rhombohedral TaSe₂ (R3̄m, rhombohedral), biaxially strained by +3% in the (0001) plane / HSE06+D3(BJ) / min. optical phonon freq. at Γ (imag. as negative) 153.3 1/cm
monoclinic Sc₂InAl₃N₆ (Pm, monoclinic) / LDA (remark: doubtful: it includes the strain energy of another functional's geometry) / heat of formation -1.5 eV/atom
Mg2BN2Br (C2/c) / CHGNet 0.3.0 (machine-learned potential) / atomic volume 16 Å³/atom
rhombohedral CsKH₂ (R3m, rhombohedral) / PBEsol+D4 / Debye temperature from elastic constants 194.3 K
monoclinic Sr₂CaIn₃Bi₆ (C2/m, monoclinic), +3% [001]/[010] shear strain / r2SCAN / ⟨dNN⟩ 3.380 Å / minimum distance from Sr to its nearest neighbors 3.499 Å / distance from Sr to its farthest first-shell neighbor 3.643 Å
Mg2AgAlSe4 (I-42m), +1.6% biaxial strain in the (001) plane / PBEsol (remark: without LO-TO splitting) / ω_max(Γ) 346 1/cm
rhombohedral KAuCl₂ (R3̄m, rhombohedral) / PBEsol / CBM effective mass 0.71 m_0
hexagonal TiNbAlN (P6̄m2, hexagonal) / PET-MAD-S 1.6 (machine-learned potential) / min. optical phonon freq. at Γ (imag. as negative) 90.82 1/cm
hexagonal Lu₂TeSeH₂ (P6̄m2, hexagonal) / PBEsol / atomic volume 16 Å³/atom
tetragonal TiGeO₄ (I4₁/a, tetragonal) / PBEsol / atomic volume 9 Å³/atom
CsCl-type NiMn / LDA / magnetic moment per atom 2.1 μ_B/atom
trigonal NbMo₂Ru₉ (P3̄m1, trigonal) / PBEsol / polycrystalline longitudinal sound velocity 6.745 km s⁻¹ / vt (polycrystal) 3.757 km s⁻¹ / Debye temperature from elastic constants 517.1 K
cubic TiIrCoAl (F4̄3m, cubic), with the lattice vectors of HfIrCoAl / LDA (remark: doubtful: the smearing may have much effect on the result) / magnetic moment per atom 0.2 μ_B/atom
monoclinic HfZr₂S₃Te₃ (Cm, monoclinic) / rVV10 / heat of formation -1.2 eV/atom
rhombohedral BaReF₆ (R3̄, rhombohedral) / DD-RSH-CAM / magnetic moment per atom 0.4 μ_B/atom
hexagonal AlCo₆P₄ (P6̄m2, hexagonal) / HSE06 / atomic volume 11 Å³/atom
tetragonal Fe₃CoMn₂ (P4/mmm, tetragonal) / MEAM (force field) / min. optical phonon freq. at Γ (imag. as negative) 74.09 1/cm
rhombohedral B₅N₂P₂As (R3m, rhombohedral) / HSE06 / calculated band gap 0.9 eV
cubic Mg₂Si (Fm3̄m, cubic), biaxially strained by +3% in the (110) plane, cell otherwise fixed / r2SCAN / min. optical phonon freq. at Γ (imag. as negative) 236.1 1/cm
rutile-type IrO₂, uniaxially strained by -1% along [100] / PET-OMAD-S (machine-learned potential) / atomic volume 11 Å³/atom [measured: unstrained IrO2 (P42/mnm): volume 10.68 Å³/atom (diffraction)]
monoclinic Sr₂N₂Cl (C2/c, monoclinic) / MACE-MPA-0 (machine-learned potential) / min. optical phonon freq. at Γ (imag. as negative) 72.93 1/cm
rhombohedral In (R3̄m, rhombohedral) / PBEsol / electronic density of states near the Fermi level (within about 0.4 eV) 0.428 states/eV per atom
trigonal SrPtWO₆ (P312, trigonal) / r2SCAN / min. optical phonon freq. at Γ (imag. as negative) 95.31 1/cm / one-third of the trace of the high-frequency dielectric tensor 4.792 / n_avg (long-wavelength limit, mean over directions) 2.189 / birefringence (ne − no) -0.568
S (Cmme), at 1.5 GPa / rVV10 / min. optical phonon freq. at Γ (imag. as negative) 93.87 1/cm
trigonal BaIr₂O₆ (P3̄1m, trigonal) / LDA / elastic constant C33 89.41 GPa / elastic constant C44 38.45 GPa / ν (Hill average) 0.355 / polycrystalline longitudinal sound velocity 4.308 km s⁻¹ / vt (polycrystal) 2.044 km s⁻¹ / Debye temperature from elastic constants 281.5 K
tetragonal Cu₂ZnTiS₄ (I4̄2m, tetragonal) / PBEsol (remark: doubtful) / hole conductivity effective mass (directional harmonic mean) 3.060 m_0
tetragonal WGe₂ (I4/mmm, tetragonal), uniaxially strained by -0.75% along [100] / r2SCAN (remark: without LO-TO splitting) / ω_max(Γ) 271 1/cm
monoclinic LaLu₂Y₃Bi₆ (C2/m, monoclinic) / HSE06 / atomic volume 32 Å³/atom
HfSiO4 (I41md) / PBEsol / heat of formation -3.1 eV/atom [measured: HfSiO4 (hafnon (zircon structure), I41/amd): formation enthalpy -2050.6 kJ/mol (298 K, drop solution calorimetry)]
orthorhombic In₄GaBSb₆ (C222, orthorhombic) / PET-OMat-S (machine-learned potential) (remark: without LO-TO splitting) / ω_max(Γ) 426 1/cm
tetragonal Pb₃MgSe₄ (P4/mmm, tetragonal) / LDA (remark: doubtful: it includes the strain energy of another functional's geometry) / heat of formation -0.6 eV/atom
monoclinic Cd₂SeO (Cm, monoclinic) / r2SCAN (remark: doubtful: the cell and its end members may not have kept one structure) / alloy formation enthalpy from the P63mc parent compounds CdSe and CdO 85.94 meV atom⁻¹